Relaxed structures from a DFT study of interstitial Co in GeSe (Pnma)

They can include metastable forms and reference structures, such as a clean host or a free molecule. Learned potentials proposed many of the starting structures, and made any amorphous part.

A periodic cell (1 Co, 24 Ge and 24 Se atoms, charge +3), relaxed in DD-RSH-CAM:
49
Lattice="0 -3.7969 -9.0978 0 -11.3908 0 -10.9665 0 -4.5489" pbc="T T T"
Se -9.409 -8.531 -11.603
Se -9.333 -4.719 -11.547
Se -9.49 -12.371 -11.403
Ge -6.912 -8.504 -10.916
Ge -6.879 -4.695 -10.933
Ge -7.165 -12.324 -10.694
Ge -1.415 -8.548 -9.589
Ge -1.443 -12.373 -9.499
Ge -1.448 -4.742 -9.55
Se -7.199 -6.613 -9.265
Se -7.235 -10.402 -9.187
Se -7.201 -2.822 -9.154
Se -3.901 -4.781 -9.067
Se -3.896 -12.39 -8.999
Se -3.865 -8.593 -9.049
Ge -9.622 -6.579 -8.567
Ge -9.677 -10.499 -8.482
Ge -9.637 -2.84 -8.351
Ge -4.148 -6.71 -7.35
Ge -4.28 -2.909 -7.385
Ge -4.152 -10.465 -7.338
Se -1.64 -10.527 -6.859
Se -9.331 -8.513 -6.93
Se -1.593 -6.571 -6.901
Se -9.087 -12.286 -6.759
Se -9.116 -4.782 -6.799
Se -1.837 -2.863 -6.674
Ge -6.87 -8.47 -6.438
Ge -6.512 -12.313 -6.107
Ge -6.567 -4.717 -6.117
Ge -0.659 -8.524 -5.527
Ge -1.388 -12.327 -5.054
Ge -1.323 -4.769 -5.082
Se -3.72 -8.542 -4.835
Se -7.11 -10.231 -4.589
Se -7.138 -6.789 -4.511
Se -7.09 -2.83 -4.482
Se -3.904 -12.328 -4.413
Se -3.835 -4.817 -4.416
Ge -9.646 -2.752 -4.226
Ge -9.648 -10.424 -4.086
Ge -9.714 -6.751 -4.085
Co -5.701 -8.548 -3.445
Ge -4.024 -10.299 -3.048
Ge -4.012 -6.809 -2.999
Ge -4.17 -2.895 -2.662
Se -1.769 -10.412 -2.191
Se -1.74 -6.725 -2.148
Se -1.694 -2.847 -2.147

A periodic cell (1 Co, 24 Ge and 24 Se atoms, charge +3, net moment 2 μB), relaxed in DD-RSH-CAM with forces of up to 0.11 eV/Å left:
49
Lattice="0 -3.7969 -9.0978 0 -11.3908 0 -10.9665 0 -4.5489" pbc="T T T"
Se -9.37 -8.498 -11.554
Se -9.314 -4.722 -11.518
Se -9.503 -12.317 -11.418
Ge -6.898 -8.477 -10.84
Ge -6.862 -4.64 -10.839
Ge -7.202 -12.282 -10.565
Ge -1.363 -12.394 -9.494
Ge -1.344 -8.557 -9.545
Ge -1.377 -4.831 -9.49
Se -7.257 -6.571 -9.206
Se -3.846 -12.404 -9.059
Se -7.354 -10.341 -9.097
Se -3.834 -8.63 -9.082
Se -3.871 -4.833 -9.064
Se -7.32 -2.811 -9.062
Ge -9.715 -6.562 -8.565
Ge -9.835 -10.442 -8.452
Ge -9.815 -2.818 -8.382
Ge -4.138 -10.499 -7.377
Ge -4.177 -6.75 -7.38
Ge -4.224 -2.929 -7.42
Se -1.622 -10.51 -6.872
Se -9.429 -8.474 -6.899
Se -1.635 -6.62 -6.902
Se -9.277 -12.285 -6.773
Se -9.242 -4.75 -6.823
Se -1.742 -2.866 -6.8
Ge -6.954 -8.458 -6.496
Ge -6.735 -12.314 -6.277
Ge -6.72 -4.67 -6.259
Ge -0.784 -8.542 -5.455
Ge -1.189 -4.76 -5.192
Ge -1.225 -12.366 -5.148
Se -7.22 -10.304 -4.706
Se -7.215 -6.662 -4.654
Se -7.107 -2.8 -4.572
Se -3.71 -12.391 -4.489
Se -3.447 -8.603 -4.531
Se -3.659 -4.803 -4.505
Ge -9.633 -2.778 -4.171
Ge -9.758 -6.653 -4.073
Ge -9.729 -10.426 -4.039
Co -5.766 -8.524 -3.502
Ge -3.94 -10.511 -2.866
Ge -3.888 -6.681 -2.88
Ge -4.094 -2.917 -2.836
Se -1.597 -10.51 -2.095
Se -1.567 -6.691 -2.108
Se -1.643 -2.893 -2.122

A periodic cell (24 Ge and 24 Se atoms), relaxed in HSE06:
48
Lattice="0 -3.7969 -9.0978 0 -11.3908 0 -10.9665 0 -4.5489" pbc="T T T"
Se -9.294 -4.715 -11.451
Se -9.295 -12.317 -11.443
Se -9.298 -8.512 -11.447
Ge -6.829 -12.278 -10.828
Ge -6.833 -8.485 -10.834
Ge -6.829 -4.687 -10.826
Ge -1.346 -12.357 -9.618
Ge -1.344 -8.553 -9.612
Ge -1.353 -4.756 -9.609
Se -7.17 -10.387 -9.157
Se -7.164 -6.598 -9.158
Se -7.168 -2.795 -9.156
Se -3.8 -12.376 -9.02
Se -3.797 -8.591 -9.013
Se -3.807 -4.787 -9.02
Ge -9.624 -10.421 -8.56
Ge -9.62 -6.616 -8.563
Ge -9.623 -2.825 -8.551
Ge -4.132 -2.894 -7.352
Ge -4.124 -10.493 -7.339
Ge -4.115 -6.696 -7.34
Se -9.28 -12.31 -6.882
Se -9.285 -8.512 -6.89
Se -9.276 -4.719 -6.881
Se -1.65 -10.467 -6.744
Se -1.641 -6.657 -6.744
Se -1.661 -2.864 -6.74
Ge -6.809 -12.277 -6.264
Ge -6.817 -8.479 -6.274
Ge -6.805 -4.692 -6.258
Ge -1.328 -12.357 -5.059
Ge -1.296 -8.559 -5.077
Ge -1.313 -4.752 -5.069
Se -7.16 -10.381 -4.592
Se -7.167 -6.6 -4.589
Se -7.152 -2.797 -4.589
Se -3.798 -12.378 -4.499
Se -3.773 -8.583 -4.511
Se -3.785 -4.794 -4.506
Ge -9.632 -10.418 -4.027
Ge -9.636 -6.623 -4.021
Ge -9.622 -2.821 -4.033
Ge -4.151 -10.482 -2.838
Ge -4.142 -6.701 -2.833
Ge -4.148 -2.901 -2.832
Se -1.693 -10.463 -2.19
Se -1.679 -6.659 -2.191
Se -1.684 -2.864 -2.186
